DFT results

r²SCAN run on GdGaGe (P-6m2) finished: density ρ = 7.94 g/cm3, formation energy ΔE_cp relative to the most competing phases = 37 meV atom⁻¹, E_coh = 4.27 eV/atom, DOS(E_F) = 0.24 per eV per atom
r2SCAN+rVV10 run on Zr9Pb2C8 (R-3m) finished: formation enthalpy = -0.91 eV/atom
r2SCAN+rVV10 run on Ca2BiI (R-3m) finished: magnetic moment = 0.00 μB per atom
GGA-PBE run on CaCu5-type ThIr5, (20-21)-oriented surface finished: γ_surf = 1.93 J/m²
r2SCAN+rVV10 run on NaGaI2 (Cmcm), (010)-oriented surface finished: ionization potential = 4.90 eV
VASP (PBE, rigid bands) run on H/Si5/Br stack compressed by 1.5% at a 2D hole density p_s = 2×10¹³ cm⁻² finished: Stark shift of the band gap = -123 meV, capacitance-equivalent thickness (CET) = 1.82 nm
r2SCAN+rVV10 run on GaAlWO6 (P42nm) finished: atomic volume = 9.9 A^3/atom
r2SCAN+rVV10 run on Sc6F11 (R-3m) finished: density ρ = 1.57 g/cm3, formation energy ΔE_cp relative to the most competing phases = 460 meV atom⁻¹, E_coh = 5.29 eV/atom, DOS(E_F) = 0.09 per eV per atom
HSE (25% exact exchange in Si, 33% in Ge) run on annealed Ga-doped Si (Ga content 10^20 cm⁻³, growth temperature 1200 °C, hydrogen pressure during growth 10^−2 bar, annealing temperature 375 °C) finished: acceptor depth = 0.0513 eV
r2SCAN+rVV10 run on Be2Ga2S5 (P-4) finished: density ρ = 3.24 g/cm3, formation energy ΔE_cp relative to the most competing phases = 43 meV atom⁻¹, E_coh = 4.22 eV/atom
r²SCAN run on CaTe (P63/mmc) finished: atomic volume = 32.8 A^3/atom; vs measured: CaTe (Fm-3m): volume = 31.93 Å³/atom (diffraction)
BEEF-vdW run on YAlO3 (R-3c) finished: formation enthalpy = -3.32 eV/atom; vs measured: YAlO3 (perovskite, Pnma): formation enthalpy = -1813.4 kJ/mol, or -3.7589 eV/atom (298 K)
r2SCAN+rVV10 run on Nb3Rh (Pm-3n) finished: formation enthalpy = -0.31 eV/atom
r2SCAN+rVV10 run on CsIrPtGe3 (P3m1) finished: atomic volume = 22.7 A^3/atom
r2SCAN+rVV10 run on Si2O3S (Ima2) finished: magnetic moment = 0.00 μB per atom
VASP (PBEsol with hybrid band edges) run on niobium-doped WSe2 with a dopant concentration of 10^20.6 cm⁻³, grown at 1100 °C and anion share 0.65 (remark: an upper limit) finished: log10 of the compensating charge concentration in cm⁻³ = 12
r²SCAN run on ZrMoP (P-62m) finished: formation enthalpy = -1.07 eV/atom
GGA-PBE run on CsAu4Sn5 (P-6m2) finished: magnetic moment = 0.00 μB per atom
GGA-PBE run on CoCuGa3 (P3m1) finished: formation enthalpy = -0.22 eV/atom
vdW-DF3-opt2 run on TlBiCl6 (R-3) finished: atomic volume = 27.3 A^3/atom
r²SCAN run on FeAl2 (Fm-3m) finished: density ρ = 3.75 g/cm3, E_coh = 3.89 eV/atom, DOS(E_F) = 0.563 per eV per atom
r²SCAN run on Sn(TeO3)2 (P-3) finished: theoretical band-gap energy = 3.17 eV
r²SCAN run on ZnAl2Rh2O7 (R3m) finished: density ρ = 5.99 g/cm3, E_coh = 5.32 eV/atom
HSE run on YSbO4 (I41/a) finished: theoretical band-gap energy = 4.39 eV